{"compound": "BaY2Hg4", "space_group": "Immm", "method": "PBEsol", "volume [Å³ per atom]": 27}
{"compound": "SnGeBi4Te8", "space_group": "Cm", "system": "+3% uniaxial deformation along [010]", "method": "rev-vdW-DF2", "volume [Å³ per atom]": 34}
{"compound": "NiCo2CuAl4", "space_group": "R-3m", "method": "MACE-MPA-0 (machine-learned potential)", "volume [Å³ per atom]": 12}
{"compound": "La2TeS", "space_group": "R-3m", "method": "HSE06", "volume [Å³ per atom]": 29}
{"compound": "Si5Ge4Sn", "space_group": "Imm2", "system": "at 4 gigapascals", "method": "PET-OMat-S (machine-learned potential)", "volume [Å³ per atom]": 22}
{"compound": "Ca3ZnO", "space_group": "Pm-3m", "method": "r2SCAN+rVV10", "volume [Å³ per atom]": 22}
{"compound": "NbSTe", "space_group": "Cm", "system": "at 1.5 GPa", "method": "rVV10", "volume [Å³ per atom]": 24}
{"compound": "Zr6WSb2", "space_group": "P-62m", "method": "HSE06", "volume [Å³ per atom]": 22}
{"compound": "PbMg2Se2Te", "space_group": "P3m1", "method": "PBEsol", "volume [Å³ per atom]": 25}
{"compound": "Nb8Ag", "space_group": "I4/mmm", "method": "HISS", "volume [Å³ per atom]": 18}
{"compound": "HfO2", "space_group": "Pbca", "method": "MACE-MPA-0 (machine-learned potential)", "volume [Å³ per atom]": 13, "observed": "volume = 11.04 Å³/atom (diffraction)"}
{"compound": "Li2BeSiTe4", "space_group": "P1", "system": "(001)-plane biaxial strain: +4.5%", "method": "r²SCAN", "volume [Å³ per atom]": 31}
{"compound": "LuHI2", "space_group": "P63/mmc", "method": "rev-vdW-DF2", "volume [Å³ per atom]": 25}
{"compound": "Nb3PbC", "space_group": "Cmcm", "method": "PET-MAD-S 1.6 (machine-learned potential)", "volume [Å³ per atom]": 17}
{"compound": "Sr2Se3", "space_group": "P-1", "method": "rMS-RPBEl", "volume [Å³ per atom]": 31}
{"compound": "Co2Pd2Cu3", "space_group": "Imm2", "system": "+2% uniaxial strain along [100]", "method": "EAM (force field)", "volume [Å³ per atom]": 13}
{"compound": "NaLi2Rh3Se6", "space_group": "R-3", "method": "PBEsol", "volume [Å³ per atom]": 19}
{"compound": "Ir12Co2Ni", "space_group": "I4/m", "system": "(001)-plane biaxial strain: -0.8%", "method": "PBEsol", "volume [Å³ per atom]": 13}
{"compound": "UPt4B", "space_group": "P6/mmm", "method": "r²SCAN", "volume [Å³ per atom]": 16}
{"compound": "C14H8S6", "space_group": "P21/c", "system": "at 4 GPa", "method": "r2SCAN+D4", "volume [Å³ per atom]": 11, "observed": "C14H8S6 (P21/c) at ambient pressure: volume = 13.42 Å³/atom (298 K, diffraction)"}
{"compound": "PbSn2S3", "space_group": "P-3m1", "system": "-1.5% uniaxial deformation along [1-100]", "method": "optPBE-vdW", "volume [Å³ per atom]": 26}
{"compound": "Na2UBr6", "space_group": "Fm-3m", "method": "HSE06", "volume [Å³ per atom]": 36, "observed": "Na2UBr6 (P-3m1): volume = 33.07 Å³/atom (diffraction)"}
{"compound": "Zr2S3Se", "space_group": "Fmm2", "system": "at 4 GPa", "method": "HSE06+D3(BJ)", "volume [Å³ per atom]": 17}
{"compound": "Ca4AsS2Cl", "space_group": "I4/mmm", "method": "r²SCAN", "volume [Å³ per atom]": 24}